First-principles data

Task: estimate the HSE06 result for NdZnSbO (P4/nmm, No. 129) (remark: without spin-orbit coupling).
Answer: HSE06 Fermi surface complexity factor for electrons 1.8, HSE06 electron effective mass along the lightest direction 0.14 m0, largest principal electron effective mass (HSE06) 1.59 m0, smallest HSE06 direct gap between the first and second conduction bands near the band edge 0.76 eV, assured electron Fermi-surface complexity factor N_v*K* at the HSE06 level 1.8 and assured electron density-of-states effective mass (HSE06) 0.29 m0

Task: estimate the Boltzmann equation in the hybrid HSE06 result for inverse spinel NiFe2O4 (Imma, No. 74).
Answer: relative coherence contribution to the lattice thermal conductivity at room temperature (BTE, HSE06) 1.80 % and average phonon linewidth-to-frequency ratio at room temperature from the Boltzmann transport equation with HSE06 1.39 %

Q: What does HSE06, on the structure from r2SCAN, of the electrons alone, at long wavelengths give for Cu2ZrSeS2 (C2/m, No. 12)?
A: The birefringence Δn calculated with HSE06 is 0.371 and the n (HSE06) is 2.795.

Task: estimate the phonons alone in r2SCAN, at 300 K result for La2CuGa (Pmmn, No. 59).
Answer: r2SCAN electron mean free path at room temperature 2.8 nm

Task: estimate the r2SCAN result for Sr2Zn2Al (Immm, No. 71).
Answer: formation enthalpy -0.26 eV/atom

Q: What does r2SCAN give for the (130) facet of Ti4NiC2 (Cmcm, No. 63) (no spin)?
A: The work function Φ is 4.10 eV.

Task: estimate the r2SCAN result for NaAs (P21/c).
Answer: net spin moment 0.00 μB/atom

Q: What does r2SCAN+rVV10 give for CdSnSe (Cmme, No. 67)?
A: The volume is 25.6 Å³/atom.

Task: estimate the r2SCAN result for Y4TaN5 (I4, No. 79).
Answer: density ρ 7.36 g/cm^3, decomposition energy (negative if stable) 63 meV per atom, cohesive energy (E_coh) 6.61 eV/atom and total DOS at the Fermi energy 0.22 per eV per atom

Task: estimate the r2SCAN result for Hg2Cd2ZnTe5 (I-4m2, No. 119).
Answer: net spin moment 0.00 μB/atom

Task: estimate the HSE06 result for Bi4ZnO9 (P2/c, No. 13).
Answer: lattice thermal conductivity along the most conductive direction at room temperature from the Boltzmann transport equation with HSE06 1.78 W/(m K)

Q: What does r2SCAN fit to orders, Monte Carlo give for FeZn (P4/mmm) (transition: Curie)?
A: The T_C (energy-mapping method) is 1281 K.

Task: estimate the HSE06, on the structure from r2SCAN+U result for ZnNi3B4O10 (P1).
Answer: electronic contribution to the dielectric constant 3.26

Task: estimate the r2SCAN with independent particles and G0W0's gap, where absorption reaches 1 per μm result for MgCd2Te3 (Cc, No. 9) (gap: G0W0, wavelength: 248, thickness: 500).
Answer: threshold energy hν for an absorption coefficient of 1 per micron 2.48 eV

Q: What does rev-vdW-DF2 give for TlSrBr3 (Cmcm, No. 63)?
A: The net spin moment is 0.00 μB/atom.

Task: estimate the r2SCAN result for the (111) surface of Sc5As2 (C2/c).
Answer: surface formation energy 1.27 J/m^2

Q: What does r2SCAN give for YInS3 (Pnma, No. 62)?
A: The bulk elastic modulus is 72 GPa.

Q: What does r2SCAN give for Cu2CdGeTe2S2 (Pmn21, No. 31)?
A: The computed energy band gap is 0.84 eV.

Q: What does r2SCAN+rVV10 give for BaY2Te4 (Pnma)?
A: The net spin moment is 0.00 μB/atom.

Task: estimate the HSE06 result for Sr2Mn3O8 (C2/m, No. 12).
Answer: computed energy band gap 3.29 eV

Q: What does HSE06 with spin-orbit coupling where it matters, at 300 K give for Al3BN4 (Cm, No. 8)?
A: The hole density-of-states effective mass (HSE06) is 2.08 m0.

Q: What does rev-vdW-DF2 give for Y3Ti2N4 (P-3m1, No. 164)?
A: The volume is 13.7 Å³/atom.

Q: What does r2SCAN give for CaHg2Bi (I4/mmm, No. 139)?
A: The net spin moment is 0.00 μB/atom.

Task: estimate the HSE06 result for NdCF (C2/m, No. 12) (remark: 4f levels left out).
Answer: computed energy band gap 0.00 eV

Task: estimate the r2SCAN result for Pd3CuGa4 (R3).
Answer: net spin moment 0.00 μB/atom

Task: estimate the r2SCAN result for Rh3Sb (Pmmn, No. 59).
Answer: density ρ 11.77 g/cm^3, decomposition energy (negative if stable) 79 meV per atom, cohesive energy (E_coh) 4.92 eV/atom and total DOS at the Fermi energy 1.02 per eV per atom

Task: estimate the r2SCAN result for Ac2HgO2 (I4/mmm, No. 139).
Answer: volume 24.9 Å³/atom

Q: What does HSE06 give for vacancy-ordered double perovskite Cs2TiCl6?
A: The computed energy band gap is 3.57 eV.
In the lab, Cs2TiCl6 (Fm-3m) shows an optical gap of 2.54 eV (film, optical absorption onset).

Task: estimate the r2SCAN result for La10Sn3Te3 (P-62m).
Answer: bulk elastic modulus 52 GPa

Q: What does phonons alone in r2SCAN, at 300 K give for Y3Ge2 (P4/mbm, No. 127)?
A: The electron λ_mfp (300 K, r2SCAN, any SOC correction applied) is 2.0 nm and the intrinsic (phonon-limited) resistivity ρ_e-ph at room temperature (r²SCAN plus SOC correction, if any) is 132.05 μΩ-cm.

Task: estimate the r2SCAN result for RbF3 (P212121, No. 19).
Answer: computed E_P at the smallest direct gap 0.01 eV

Task: estimate the RPBE against the same mixture relaxed again result for Ca3YZn4 (P4/mmm, No. 123) (compare: mixture).
Answer: RPBE reaction energy for formation from the competing phases 13 meV per atom